DFT results

- In2PAs in P3m1, +3% biaxial strain in the (0001) plane, other dimensions held: r²SCAN ⟨dNN⟩ 2.625 Å, shortest In–X distance (X in the first shell) 2.586 Å, maximum distance from In to its first-shell neighbors 2.677 Å
- hexagonal LiI, -2.25% (0001) biaxial strain: HSE03 calculated smallest valence-to-conduction band gap at the same k-point 5.262 eV [observed: LiI (P63mc): optical gap 6.12 eV (film, exciton spectrum)]
- monoclinic ordered Mg₀.₃₇₅Cd₀.₆₂₅O in Pm: PBE average of the 4 shortest interatomic distances from the Cd site 2.222 Å
- rhombohedral VCo₃Si₄ in R3: SevenNet-l3i5 (machine-learned potential) B0 195 GPa
- tetragonal BaSrTi₂O₆ in P4mm: MACE-MPA-0 (machine-learned potential) volume per atom 13 Å3/atom
- MoO₃, sheet: HSE06 calculated smallest valence-to-conduction band gap at the same k-point 3.869 eV
- 2H-ScCuO2 in P63/mmc, +1.2% biaxial strain in the (10-10) plane: PBEsol strain energy 3.727 meV per atom, mean in-plane stress (negative in compression) 3.905 GPa
- trigonal PdCuIn in P3m1, at the lattice parameters of NiCuIn: r²SCAN electronic density of states near the Fermi level (within about 0.2 eV) 0.296 states/eV per atom
- orthorhombic HfSnO₄ in Cmmm, +1% uniaxial deformation along [001]: PET-OMat-S (machine-learned potential) (remark: without LO-TO splitting) top zone-centre optical mode 734 cm^-1
- trigonal ordered In₀.₂₅Ga₀.₇₅Se in P3m1, +0.75% uniaxial deformation along [112̄0]: PBE+rVV10L calculated E_gap 0.4 eV
- rhombohedral Hf₅Al₂C₃ in R3̄m: PBE volume per atom 16 Å3/atom
- orthorhombic TaRuIrCo in Pmmm, at a pressure of 7.5 GPa: r²SCAN electronic density of states near the Fermi level (within about 0.2 eV) 0.737 states/eV per atom, avg. Fermi velocity vF 4.241 10⁵ m/s
- hexagonal Ta₂InSnS₄ in P6̄m2, +1.5% uniaxial deformation along [0001]: LDA calculated E_gap 0.0 eV
- WMo3Se2Te6 in Pm, +1% biaxial strain in the (001) plane: rev-vdW-DF2 length of lattice vector a 6.075 Å, b-axis lattice constant 3.512 Å, length of lattice vector c 13.82 Å, crystallographic density Dx 7.858 g cm⁻³, ⟨dNN⟩ 2.645 Å, shortest Se–X distance (X in the first shell) 2.548 Å
- orthorhombic PtRu₆CuAl₈ in Pmmm: SevenNet-l3i5 (machine-learned potential) (remark: without LO-TO splitting) top zone-centre optical mode 384 cm^-1
- hexagonal ordered GaTe₀.₅Se₀.₅ in P6̄m2: PBE+D3(BJ) (remark: without LO-TO splitting) top zone-centre optical mode 297 cm^-1
- orthorhombic Hf₂ZrCN₂ in Imm2: PW91 electronic density of states near the Fermi level (within about 0.2 eV) 0.268 states/eV per atom
- orthorhombic TiMoAl₄ in Amm2, +2% equibiaxial strain in (010), other strain components zero: EAM (force field) (remark: doubtful: it relaxed to a cell whose proportions differ from the given one's by over 8%) strain energy 4.551 meV per atom, mean in-plane stress (negative in compression) 2.083 GPa
- orthorhombic ordered In₀.₅Ga₀.₅Te in I222, +2% (010) biaxial strain: PBE (remark: doubtful: the gap is so narrow that the bands may be crossed or inverted) calculated smallest valence-to-conduction band gap at the same k-point 0.220 eV
- PbSi4Ge5 in Cm: PBE volume per atom 24 Å3/atom
- monoclinic Ga₅AlN₆ in Pm: PBEsol crystallographic density Dx 5.672 g cm⁻³, ⟨dNN⟩ 1.927 Å, length of lattice vector a 5.481 Å, b-axis lattice constant 3.167 Å, length of lattice vector c 7.753 Å, β (conventional cell) 90.04 deg
- monoclinic HfZrMo₂O₈ in P2/m: HSE06 calculated E_gap 2.9 eV
- hexagonal V₃GeS₄O in P6̄m2: SCAN (remark: doubtful: it includes the strain energy of another functional's geometry) E_form -0.8 eV per atom
- hexagonal MoC in P6₃/mmc: PBE E_form 0.0 eV per atom [observed: MoC (phase not stated): formation enthalpy -2 kcal/mol (298 K)]
- Si2O3 in Cmcm: r²SCAN+rVV10 calculated smallest valence-to-conduction band gap at the same k-point 0.951 eV
- tetragonal LuNbO₄ in P4̄m2: PBEsol (remark: without LO-TO splitting) top zone-centre optical mode 656 cm^-1
- trigonal RhCo in P3m1: SevenNet-l3i5 (machine-learned potential) frequency of the lowest Γ-point optical mode (negative values denote imaginary frequencies) 24.91 cm^-1
- FeCoNi2 in R-3m: LAK net spin moment 1.5 Bohr magnetons per atom
- orthorhombic In₃Sb in Pmm2, -3.6% equibiaxial strain in (100), other strain components zero: LDA ⟨dNN⟩ 3.102 Å, shortest In–X distance (X in the first shell) 3.098 Å, maximum distance from In to its first-shell neighbors 3.367 Å
- tetragonal SiSe₂ in I4̄2d: HSE06@PBE calculated smallest valence-to-conduction band gap at the same k-point 3.452 eV
- GeSSe, sheet, at the lattice parameters of SnSSe: LDA ⟨dNN⟩ 2.522 Å, thickness d from the bottommost to the topmost atom 2.745 Å, average of the 6 shortest interatomic distances from the Ge site 2.534 Å
- tetragonal ordered K₀.₈Na₀.₂Cl in I4/m, at a pressure of 4 GPa: PBE low-frequency dielectric constant 5